Formula  Symmetry  Case  Method  Remark  Result  measured
ordered Zr0.5Ti0.5Si  Pmn21  -  PBE  -  near-Fermi-level density of states (DOS, window half-width ≈ 0.2 eV) 0.305 states/eV per atom  -
ordered Ta0.5Nb0.5N  P-6m2  +1.8% [1-100]/[0001] shear strain  PBE+rVV10L  -  near-Fermi-level density of states (DOS, window half-width ≈ 0.2 eV) 0.193 states/eV per atom; average v_F 4.329 10⁵ m/s; energy relative to the unstrained structure 2.206 meV atom⁻¹; shear component of the stress tensor 3.687 GPa  -
AgZr2C  P63/mmc  biaxially strained by -0.5% in the (0001) plane  LDA  -  near-Fermi-level density of states (DOS, window half-width ≈ 0.2 eV) 0.783 states/eV per atom  -
WC-type NbN  -  -  LDA+SOC  -  near-Fermi-level density of states (DOS, window half-width ≈ 0.2 eV) 0.123 states/eV per atom  -
PdCd3  Pm-3m  -  PBE  -  near-Fermi-level density of states (DOS, window half-width ≈ 0.2 eV) 0.319 states/eV per atom; average v_F 11.66 10⁵ m/s; intraband plasma frequency ω_p (isotropic average) 8.072 eV; bulk resistivity × MFP, directional mean 9.216 10⁻¹⁶ Ω m²  -
VHfN2  P4/mmm  -  PBE  doubtful  near-Fermi-level density of states (DOS, window half-width ≈ 0.2 eV) 0.795 states/eV per atom; average v_F 4.172 10⁵ m/s  -
MoV3O6  R3  at the lattice parameters of Nb3MoO6  r2SCAN  doubtful  near-Fermi-level density of states (DOS, window half-width ≈ 0.2 eV) 0.446 states/eV per atom; DOS spin polarization near E_F 85.13 %; maximum atom-resolved spin moment 2.001 μB  -
CuO  P42/mmc  -  RPBE  -  near-Fermi-level density of states (DOS, window half-width ≈ 0.2 eV) 0.560 states/eV per atom; average v_F 2.941 10⁵ m/s; G_H 21.22 GPa; Young's modulus (Voigt–Reuss–Hill average) 60.38 GPa; elastic constant C11 187.4 GPa; elastic constant C12 66.10 GPa  CuO (C2/c): shear modulus 47 GPa (polycrystal, measured elastic data extrapolated to full density), Young's modulus 125 GPa (polycrystal, measured elastic data extrapolated to full density)
Ga2La  P6/mmm  biaxially strained by +1.5% in the (0001) plane  AM05  -  near-Fermi-level density of states (DOS, window half-width ≈ 0.2 eV) 0.559 states/eV per atom; average v_F 4.555 10⁵ m/s; energy relative to the unstrained structure 5.319 meV atom⁻¹; average of the two in-plane principal stresses (tension taken as positive) 2.543 GPa  -
SnHg2Se2Te  P3m1  pressure: 1.5 GPa  WC  doubtful  near-Fermi-level density of states (DOS, window half-width ≈ 0.2 eV) 0.180 states/eV per atom  -
CuAl2-type In2Ag  -  -  PBEsol  doubtful: the k-mesh, or the interpolation on it, may be too coarse  near-Fermi-level density of states (DOS, window half-width ≈ 0.2 eV) 0.400 states/eV per atom  -
WTi  Cmmm  uniaxial strain ∥ [010]: -3%  PBEsol  -  near-Fermi-level density of states (DOS, window half-width ≈ 0.2 eV) 1.387 states/eV per atom; average v_F 4.068 10⁵ m/s; energy relative to the unstrained structure 10.88 meV atom⁻¹; applied uniaxial stress (σ > 0 for tension) -7.363 GPa  -
ZrWC  P3m1  -  PBEsol  -  near-Fermi-level density of states (DOS, window half-width ≈ 0.2 eV) 0.576 states/eV per atom; average v_F 2.129 10⁵ m/s; G_H 67.83 GPa; Young's modulus (Voigt–Reuss–Hill average) 185.3 GPa; elastic constant C11 397.2 GPa; elastic constant C12 157.3 GPa  -
PtFe  Pm-3m  -  PBEsol  not the ground state  near-Fermi-level density of states (DOS, window half-width ≈ 0.2 eV) 1.387 states/eV per atom; average v_F 3.137 10⁵ m/s; DOS spin polarization near E_F -81.48 %; maximum atom-resolved spin moment 2.969 μB  PtFe (CuAuI type, P4/mmm): ordered moment 2.8 μB (for Fe, 300 K, ordered, moment parallel to c, neutron diffraction)
ScNbS2Se2  P3m1  -  PBE  -  near-Fermi-level density of states (DOS, window half-width ≈ 0.2 eV) 0.929 states/eV per atom  -
VWC2  Pmm2  under biaxial strain of +3% in the (001) plane, other dimensions fixed  PBE  -  near-Fermi-level density of states (DOS, window half-width ≈ 0.2 eV) 0.774 states/eV per atom; average v_F 2.903 10⁵ m/s  -
InCo4P  P-6m2  -  PBE  -  near-Fermi-level density of states (DOS, window half-width ≈ 0.2 eV) 1.525 states/eV per atom; DOS spin polarization near E_F -50.01 %; maximum atom-resolved spin moment 1.170 μB  -
rock-salt InSe  Fm-3m  -  SCAN  -  near-Fermi-level density of states (DOS, window half-width ≈ 0.2 eV) 0.482 states/eV per atom; average v_F 8.537 10⁵ m/s; G_H 15.12 GPa; Young's modulus (Voigt–Reuss–Hill average) 42.07 GPa; elastic constant C11 76.08 GPa; elastic constant C12 58.90 GPa  -
ordered W0.5Mo0.5Si2  C2/m  biaxially strained by +0.75% in the (001) plane  LDA  -  near-Fermi-level density of states (DOS, window half-width ≈ 0.2 eV) 0.098 states/eV per atom  -
Nb2TaC3  R32  uniaxial strain ∥ [0001]: +3%, transverse dimensions constant  SCAN  -  near-Fermi-level density of states (DOS, window half-width ≈ 0.2 eV) 0.788 states/eV per atom  -
Ni2PdPtGe4  Pm  -  LDA  -  near-Fermi-level density of states (DOS, window half-width ≈ 0.2 eV) 0.351 states/eV per atom  -
ordered TiSi0.75Ge0.25  P2/m  biaxially strained by -0.5% in the (001) plane  PBEsol  -  near-Fermi-level density of states (DOS, window half-width ≈ 0.2 eV) 0.542 states/eV per atom  -
Ni2PI  P-6m2  -  r2SCAN  -  near-Fermi-level density of states (DOS, window half-width ≈ 0.2 eV) 0.773 states/eV per atom; average v_F 3.488 10⁵ m/s  -
GaCoHf  P-62m  biaxially strained by -4.5% in the (10-10) plane  PBEsol  -  near-Fermi-level density of states (DOS, window half-width ≈ 0.2 eV) 0.689 states/eV per atom; energy relative to the unstrained structure 59.28 meV atom⁻¹; average of the two in-plane principal stresses (tension taken as positive) -15.32 GPa  -